Calculated properties

At the WC level, Ni₆Ge₂P (P6̄2m) ((0001) biaxial strain, ε = +1%) shows a DOS within ~0.2 eV of E_F of 0.222 states/eV per atom. At the HSE06@PBE level, delta-GaSe (P63mc) (+0.5% uniaxial strain along [11-20]) shows a computed direct band gap of 1.643 eV. In the lab, GaSe (P63mc) shows a band gap of 2.3 eV (film, 3 layers, 77 K, scanning tunnelling spectroscopy). According to DFT (PBE), Nb2VCN2 (P-3m1) has a magnetic moment per atom of 0.13 μB/atom. At the PET-MAD-S 1.6 (machine-learned potential) level, Co₂Mo₂TiSi₃ (Cmcm) (under 6 GPa) shows a volume per atom of 12.7 Å³/atom. At the GW (G0W0 from PBE) level, ScMgTe₂I (I4̄m2) shows a computed energy band gap of 1.94 eV. According to HSE06@PBE, a free-standing 2D crystal of InBiSnTe₄ (strained +0.75% along both in-plane axes) (remark: doubtful) has a valence band maximum below the vacuum level of 5.10 eV. According to DFT (LDA), CoNiGeSi (Pmn21) has a volume per atom of 12.0 Å³/atom. According to revPBE+D3(BJ), AlB₃N₂P₂ (Cm) (remark: doubtful: it includes the strain energy of another functional's geometry) has a formation energy per atom of -0.29 eV/atom. According to r2SCAN+D3(BJ), AlB₅N₃P₃ (Amm2) has a lattice constant a of 6.692 Å, a unit-cell edge length b of 8.942 Å, a unit cell dimension c of 5.208 Å, a ρ of 2.302 g/cm3 and a mean distance to the closest neighbouring atom of 1.611 Å. At the DFT (LDA) level, In₂ScBN₄ (P3m1) shows an electron effective mass of 0.16 m0. At the DFT (PBE) level, alpha-NaOH (Cmcm) (under 1.5 GPa) shows a volume per atom of 10.5 Å³/atom. In the lab, NaOH (P21/m) at ambient pressure shows a volume of 10.98 Å³/atom (diffraction). At the MACE-MPA-0+D3(BJ) (machine-learned potential) level, Zn₂Mg₅O₇ (C2/m) shows a Hill shear modulus of 104.1 GPa, an aggregate Young's modulus Y (VRH) of 257.9 GPa, a Voigt-Reuss-Hill Poisson ratio ν_VRH of 0.239, a speed of sound (longitudinal, polycrystalline) of 8.169 km/s, a polycrystalline transverse sound velocity of 4.787 km/s and a Debye temperature from elastic constants of 745.9 K. According to DFT (PBE), Ga₂PAs (Pm) ((010) biaxial strain, ε = +2.4%) (remark: doubtful: the gap is so narrow that the bands may be inverted) has a harmonic mean of the directional hole effective masses of 0.061 m0. According to EAM (force field), Ni₆CoPd (R3̄m) (under 20 GPa) has a volume per atom of 10.4 Å³/atom. According to DFT (PBE), Li2SnTeO6 (R3) (remark: doubtful) has a harmonic mean of the directional hole effective masses of 2.586 m0. According to SevenNet-0 (machine-learned potential), SnSiO₄ (Cmmm) ((001) biaxial strain, ε = +1%) has a strain energy per atom of 2.438 meV atom⁻¹ and an average in-plane stress (tensile positive) of 3.773 GPa. According to DFT (r2SCAN), LaScAl2O6 (Imm2) (+1.5% uniaxial strain along [001]) has a volume per atom of 10.3 Å³/atom. At the hybrid DFT (HSE06) level, a free-standing 2D crystal of SnI₂ (lattice parameters set to PbI₂ values) shows a valence band maximum below the vacuum level of 6.64 eV. At the DFT (PBE) level, GeZrO₄ (P4̄m2) (lattice parameters set to HfZrO₄ values) shows a mean distance to the closest neighbouring atom of 2.013 Å and a mean bond length between the Ge site and its 4 nearest neighbours of 1.996 Å. According to DFT (PBEsol), MoVC₂ (P4/mmm) (lattice parameters set to VNbC₂ values) has a DOS within ~0.2 eV of E_F of 0.586 states/eV per atom, a Fermi velocity averaged over the Fermi surface of 5.253 10⁵ m/s, a Hill shear modulus of 179.7 GPa, an aggregate Young's modulus Y (VRH) of 442.3 GPa, an elastic constant C11 of 504.7 GPa and an elastic constant C12 of 181.3 GPa. According to PET-OMat-S (machine-learned potential), PNbO₄ (Cmmm) has a minimum optical phonon frequency ω_min at the Γ point (imaginary modes negative) of 152.3 cm-1. At the PET-OMat-S (machine-learned potential) level, WNb2VO8 (Pm) (-1.5% uniaxial strain along [100]) (remark: doubtful: it relaxed to a cell whose proportions differ from the given one's by over 8%) shows a volume per atom of 12.0 Å³/atom. At the DFT (LDA) level, Ag₂CaGeO₄ (I4̄2m) (remark: without LO-TO splitting) shows a top zone-centre optical mode of 704 cm-1. At the DFT (PBE) level, RuPbO₃ (Pm3̄m) (remark: doubtful) shows a magnetic moment per atom of 0.31 μB/atom.